Calculated properties

In experiments on CaGa2O4 (P21/c), the volume is 13.29 Å³/atom (diffraction).
Q: What does DFT (r2SCAN) give for monoclinic CaGa₂O₄?
A: The volume is 13.2 Å³/atom.